- Ir1 La1 Lu5 Te2 (#38): GGA-PBEsol volume per atom 25.1 A^3/atom
- C7H4BrNO (#4), under 4 GPa: r²SCAN+D3(BJ)-ATM volume per atom 9.6 A^3/atom; vs lab value: C7H4BrNO (P21) at ambient pressure: volume = 11.71 Å³/atom (100 K, diffraction)
- Fe1 Pd2 Rh1 (#123): LDA calculated band gap 0.00 eV
- Al1 K1 Se2 (#122), under 8 GPa: MACE-MPA-0+D3(BJ) (machine-learned potential) volume per atom 22.9 A^3/atom
- BeZn3SeTe3 (Amm2): TASK conduction-band effective mass 0.20 m_0
- As2 Co1 La1 (#129): WC mean density of states in a window of roughly ±0.2 eV centred on EF 0.591 states/eV per atom, spin polarization P close to the Fermi level 26.65 %, maximum site-projected spin moment 0.318 μ_B
- Sn7 Te1 (#225): MACE-MPA-0 (machine-learned potential) (remark: without LO-TO splitting) highest-frequency Γ mode without LO–TO splitting 94 cm-1
- Nb2 Ta1 W5 (#38): GGA-PBEsol mean density of states in a window of roughly ±0.4 eV centred on EF 0.515 states/eV per atom, ΔE vs. I4/mmm order -2.924 meV atom⁻¹
- In2 Pd3 Sn3 (#166), under 5 GPa: HSE calculated band gap 0.00 eV
- Mn2 N1 Rh1 (#187): HSE (remark: doubtful: it includes the strain energy of another functional's geometry) ΔEf 0.81 eV atom⁻¹
- Al2 Ga1 In3 Sb6 (#25): GGA-PBEsol volume per atom 31.7 A^3/atom
- Ru2CuAl6 (Immm): MACE-MPA-0 (machine-learned potential) bulk modulus B 103 GPa